DFT results

A 2D sheet of ordered W₀.₅Mo₀.₅S₂ was studied in PBE0, where its EA equals 3.69 eV. Within PET-MAD-S 1.6 (machine-learned potential), CrMoO6 [Cmmm] (remark: without LO-TO splitting) is found to have a top zone-centre optical mode of 940 cm⁻¹. ordered InGa₀.₅Al₀.₅S₃ [P6̄m2] (at p = 1.5 GPa) was studied in HSE06@PBE, where its calculated E_g equals 1.15 eV. Ir₂Sb [Fm3̄m] was studied in r2SCAN meta-GGA, where its heat of formation equals 0.08 eV per atom. Within DFT (PBE), ordered Ga₀.₅Al₀.₅NO₄ [C2] is found to have a cell length a of 6.230 Å, a lattice constant b of 6.450 Å, a unit cell dimension c of 6.610 Å, a calculated density of 3.160 g/cm³, an average nearest-neighbor distance of 1.456 Å and a β (conventional cell) of 90.56 °. ordered Sn₀.₀₆₂₅Si₀.₄₃₇₅Ge₀.₅ [Cm] (under biaxial strain of -1.2% in the (100) plane) was studied in HSE06@PBE, where its calculated smallest valence-to-conduction band gap at the same k-point equals 1.040 eV. Within r2SCAN meta-GGA, Th2FeN3 [Immm] is found to have a heat of formation of -1.39 eV per atom. Mg2AlTaO6 [Fm-3m] was studied in PW91 (remark: doubtful), where its directionally averaged hole effective mass (harmonic mean) equals 1.421 m₀. orthorhombic PbCsBr₃ was studied in HSE06@PBE, where its calculated E_g equals 2.70 eV. Within r2SCAN+rVV10, GeBi₃SbSe₇ [P3m1] is found to have an atomic volume of 27.5 Å^3/atom. B1 CaSe (+3.38% shear, axes [001] and [110]) was studied in GW (G₀W₀@PBE), where its calculated smallest valence-to-conduction band gap at the same k-point equals 4.529 eV. Experimentally, unstrained CaSe (Fm-3m) has a smallest direct gap of 4.9 eV (at an unstated temperature). NaMnVF6 [P42nm] was studied in PBE+U, where its heat of formation equals -3.13 eV per atom. CuMgCaS₃ [P6̄] was studied in DFT (PBEsol) (remark: doubtful), where its mean density of states in a window of roughly ±0.4 eV centred on E_F equals 0.508 states/eV per atom. AlGa₂P₃ [P6₃mc] was studied in DFT (PBEsol), where its atomic volume equals 20.2 Å^3/atom. Within DFT (PBEsol), ordered HgSe₀.₂₅Te₀.₇₅ [R3m] (under biaxial strain of -1.5% in the (0001) plane) is found to have an ε_⊥ (normal to the (0001) plane) of 1.262 %. Within HSE06 hybrid DFT, FeSi-type RuSi (remark: doubtful: the step to a band edge, which was taken from another method's bands, may not hold here) is found to have a calculated smallest valence-to-conduction band gap at the same k-point of 0.700 eV. In the lab, RuSi (P213) shows a band gap of 0.31 eV (activated resistivity). TaLaCd₂N₄ [I4̄m2] was studied in DFT (PBEsol), where its calculated density equals 8.938 g/cm³, its average nearest-neighbor distance equals 2.204 Å, its cell length a equals 4.525 Å, its unit cell dimension c equals 10.90 Å and its mean first-shell distance at the Cd site equals 2.410 Å. Within DFT (PBEsol), PbSn₂Si [Pmm2] (ε_[010] = +0.75%, uniaxial) is found to have a distance from lead to the furthest atom in its first coordination sphere of 2.865 Å and an average lateral strain of -0.220 %. HfTi3AlN3 [P-6m2] (-2% uniaxial strain along [11-20]) was studied in DFT (PBEsol), where its cell length a equals 3.023 Å, its unit cell dimension c equals 23.66 Å, its calculated density equals 7.022 g/cm³, its average nearest-neighbor distance equals 2.183 Å, its shortest Hf–neighbor distance in the first coordination shell equals 2.183 Å and its distance from hafnium to the furthest atom in its first coordination sphere equals 2.218 Å. Within DFT (PBE), Hf₂SiN₄ [I4̄2d] (under biaxial strain of +1.2% in the (001) plane) is found to have a cell length a of 7.346 Å, a unit cell dimension c of 6.554 Å, a calculated density of 8.283 g/cm³, an average nearest-neighbor distance of 1.850 Å, a shortest Si–neighbor distance in the first coordination shell of 1.759 Å and a distance from silicon to the furthest atom in its first coordination sphere of 1.759 Å. Within DFT (PBEsol), TiSe2 [P42/nmc] (on the lattice of ZrSe2) is found to have a calculated E_g of 0.00 eV. When unstrained TiSe2 (P-3m1) is measured, the band gap is 0.07 eV. Within DFT (PBE), TiSi2O6 [C222] (remark: doubtful) is found to have a m_e* of 3.05 m₀. palladosilicide (Pd₂Si) (at p = 5 GPa) was studied in rev-vdW-DF2, where its mean density of states in a window of roughly ±0.2 eV centred on E_F equals 0.226 states/eV per atom. ordered In₀.₅Ga₀.₅Sb [Cm] (Cm-type order, 54% pairs of dissimilar atoms) was studied in rSCAN (remark: doubtful: it includes the strain energy of another functional's geometry), where its energy difference ΔE with respect to the Cm arrangement having 58% dissimilar-atom pairs equals 6.238 meV per atom.